First-principles data

With PET-MAD-S 1.6 (machine-learned potential), we obtain for monoclinic Pd6Au5Ag [P2/m, no. 10] an E_f of -0.08 eV per atom.
Calculations on Fe13Co3 [P4/mmm] with DFT-r2SCAN yield an E_f of -0.10 eV per atom.
With PET-OMat-S (machine-learned potential), we obtain for HgTl2SnI4 [C2/m] an incompressibility of 9 GPa.
Calculations on the tetragonal Cs2CuAuBr6(100) surface [I4/mmm, no. 139] (15.1 Å thick) with DFT-HSE06 yield a calculated band-gap energy of 1.63 eV.
With mBEEF, we obtain for the tetragonal Mg2Pd(100) surface [I4/mcm, no. 140] (6.3 Å thick) (remark: doubtful: it includes the strain energy of another functional's geometry) a specific surface energy of 1.30 J/m2.
With HSEsol, we obtain for the cubic MoAl(110) surface [Fd-3m, no. 227] (4.4 Å thick) a calculated band-gap energy of 0.00 eV.
With BLYP, we obtain for monoclinic BaCaAl4O8 [Pm, no. 6] (remark: doubtful) an average electron effective mass of 1.38 m0.
Calculations on a 2D form of CoPtSe4 with DFT-HSE06 yield a density of states within about 0.4 eV of the Fermi energy of 0.389 states/eV per atom.
With PET-MAD-S 1.6 (machine-learned potential), we obtain for tetragonal ZrTiZnGa [I-4m2, no. 119] an E_f of -0.41 eV per atom.
Calculations on monoclinic SiGe3C4 [Cm, no. 8] with PET-OMat-S (machine-learned potential) yield an E_f of 0.22 eV per atom.
With DFT-HSE06, we obtain for monoclinic CrRu2 [C2/m, no. 12] a calculated band-gap energy of 0.00 eV.
Calculations on orthorhombic BaPtNiAl5 [Imm2, no. 44] with mBEEF yield a density of states within about 0.2 eV of the Fermi energy of 0.306 states/eV per atom.
Calculations on the (10-11) surface of In3Se2 [R-3m] (10.5 Å film) with DFT-HSE06 yield a density of states within about 0.2 eV of the Fermi energy of 0.193 states/eV per atom.
With optB88-vdW, we obtain for germanium-site arsenic (As_Ge) (site 1 of 3) in orthorhombic La2Pt3HfGe4 [C222, no. 21] (1 out of 12) a density of states within about 0.4 eV of the Fermi energy of 0.385 states/eV per atom.
Calculations on the orthorhombic V11Co(001) surface [Immm, no. 71] (18.4 Å thick) with EV93 yield a density of states within about 0.2 eV of the Fermi energy of 1.304 states/eV per atom.
Calculations on TiNbWRu [Pmmm] with DFT-HSE06 yield a density of states within about 0.4 eV of the Fermi energy of 0.507 states/eV per atom.
With HISS, we obtain for cubic LaSm3N4 [Pm-3m, no. 221] a max. atomic spin moment ms of 4.954 μ_B.
Calculations on Ti substituting for Mo in SrMo6Se8 [R-3] (1 in 12) with DFT-r2SCAN yield a substitution energy E_sub of -1.16 eV.
With DFT-r2SCAN, we obtain for MnNi5Zn6 [Immm] (remark: without LO-TO splitting) a highest optical phonon frequency at Γ of 265 cm-1.
With BEEF-vdW, we obtain for the tetragonal YCu4(001) surface [I4/mmm, no. 139] (4.4 Å thick) a density of states within about 0.2 eV of the Fermi energy of 0.592 states/eV per atom.
When SmBi2O4Br (P4/mmm) is measured, a = 3.908, c = 9.194 Å (diffraction). Calculations on tetragonal SmBi2O4Br [P4/mmm, no. 123] with DFT-PBEsol yield a cell length a of 3.891 Å and a lattice parameter c of 9.161 Å.
Calculations on vanadium-site platinum (Pt_V) in scheelite-type yttrium orthovanadate [I41/a, no. 88] (1 out of 4) with PBEsol+SOC (remark: doubtful: the moment doesn't fit the electron count, so bands are partly filled on this k-mesh) yield a total spin moment per cell of 0.627 μ_B, a max. atomic spin moment ms of 0.211 μ_B and a max. abs. orbital moment on a single atom of 0.091 μ_B.
With DFT-PBEsol, we obtain for germanium-site antimony (Sb_Ge) (site 12 of 13) in triclinic SnGe13 [P1, no. 1] (1 out of 26) a substitution energy E_sub of 0.75 eV.
Calculations on a neutral Pd vacancy (site 3 of 3) in LaPd6Cu6 [C2/m] (26-atom cell, from the pure elements) with N12 (remark: doubtful: it includes the strain energy of another functional's geometry) yield a defect formation energy of 1.94 eV.